1. PbVNAs (P3m1): DFT (PBE) volume 19.1 Å³ per atom
2. rhombohedral Sb (R3̄m), under biaxial strain of -1% in the (0001) plane: CHGNet 0.3.0 (machine-learned potential) volume 30.2 Å³ per atom; vs expt.: unstrained Sb (R-3m): volume 30.20 Å³/atom (diffraction)
3. Mo₃ReS₅Se₃ (P3m1): optB88-vdW volume 19.5 Å³ per atom
4. AgCrSSe (R3m), under 1.5 GPa pressure: MACE-MPA-0 (machine-learned potential) volume 19.8 Å³ per atom